formula	space group	case	theory	remark	result	experimental value
SnSi₃	No. 5	-	r2SCAN+rVV10	-	D(E) averaged from about 0.2 eV below to about 0.2 eV above E_F 0.125 states/eV per atom	-
B1 InN	-	started as Cmcm	PBE	-	calculated bandgap energy 0.0 eV	InN (phase not stated): band gap 0.7 eV (approximate, revised value)
HfZrO₄	No. 115	+3% uniaxial strain along [110]	PBE	-	lattice constant a 3.647 Å; c lattice constant 5.239 Å; mass per unit volume 7.959 g/cm^3; nearest-neighbor distance averaged over all atoms 2.081 Å; shortest Zr–neighbor distance in the first coordination shell 2.086 Å; distance from Zr to its farthest first-shell neighbor 2.086 Å	-
KPb2O6I	Fm-3m	-	PBEsol	-	calculated smallest direct gap 2.281 eV	-
WMoO₆	No. 38	-1.5% uniaxial strain along [010]	PBE	doubtful	orientationally averaged effective hole mass (harmonic average) 1.639 m₀	-
AgCu₂Al₃	No. 42	-	PBEsol	-	mean atomic volume 15 Å³/atom	-
rock-salt RbH	Fm-3m	-	PBEsol	-	electron band mass 0.46 m₀	-
InGa4N5	R3m	+1.5% biaxial strain in the (0001) plane	PBEsol	-	orientationally averaged effective hole mass (harmonic average) 0.345 m₀; strain energy 6.116 meV per atom; mean in-plane normal stress in the tension-positive convention 5.075 GPa	-
Ce₃TaO₆Cl₃	No. 176	-	PBEsol	-	total magnetic moment per atom 0.2 Bohr magnetons per atom	-
HfZr₂SiO₈	No. 25	on the lattice of HfZr2TiO8	r2SCAN+rVV10	-	calculated smallest direct gap 2.004 eV	-
Cd₂V₂O₇	No. 12	-2.4% biaxial strain in the (001) plane	PBE	-	mean atomic volume 14 Å³/atom	unstrained Cd2V2O7 (P-1): volume 12.79 Å³/atom (296 K, diffraction)
Ge₃Si₃N₈	No. 174	+3% uniaxial strain along [0001], other dimensions held	PBEsol	-	electron band mass 0.35 m₀	-
PbSi₃C₂Ge₂	No. 156	-	PBE	-	formation energy from the elements 0.2 eV per atom	-
LiNbS₃	No. 12	at 16 GPa	PBEsol	-	mean atomic volume 15 Å³/atom	-
Mn2CoNi	Pmmm	+2.4% biaxial strain in the (010) plane	MEAM (force field)	-	mean atomic volume 12 Å³/atom	-
ZrS3	P21/m	+2% biaxial strain in the (001) plane, other dimensions held	rVV10	-	calculated bandgap energy 1.3 eV	unstrained ZrS3 (P21/m): band gap 1.91 eV
Ga₂AlPAs₂	No. 156	-	WC	-	mean atomic volume 22 Å³/atom	-
PtPd3Ge2Si2	Pm	-	LDA	-	D(E) averaged from about 0.2 eV below to about 0.2 eV above E_F 0.250 states/eV per atom	-
TiRuNi₂Si₈	No. 65	at 12 GPa	PBEsol	-	distance from Ti to its farthest first-shell neighbor 2.504 Å; ΔV/V -6.352 %	-
BaZrTe3	P63/mmc	-	MACE-MPA-0 (machine-learned potential)	-	wavenumber of the lowest-lying optical phonon at the Brillouin zone centre (negative if imaginary) -40.32 1/cm	-
ZrTiSe₂Te₂	No. 10	-	PBE+D3(BJ)	-	lattice constant a 6.265 Å; unit-cell parameter b 3.676 Å; c lattice constant 6.413 Å; mass per unit volume 6.214 g/cm^3; nearest-neighbor distance averaged over all atoms 2.659 Å; conventional unit-cell parameter β 92.23 deg	-
Hf₃C₂	No. 194	on the lattice of Ti3C2	PBE	-	D(E) averaged from about 0.2 eV below to about 0.2 eV above E_F 0.154 states/eV per atom	-
NiMn	No. 123	on the lattice of IrMn	PBE	-	total magnetic moment per atom 2.1 Bohr magnetons per atom	-
MnFe₂Pd₂Ni₇	No. 25	+1.6% uniaxial strain along [010], other dimensions held	PBE	-	nearest-neighbor distance averaged over all atoms 2.540 Å; shortest Fe–neighbor distance in the first coordination shell 2.470 Å; distance from Fe to its farthest first-shell neighbor 2.636 Å	-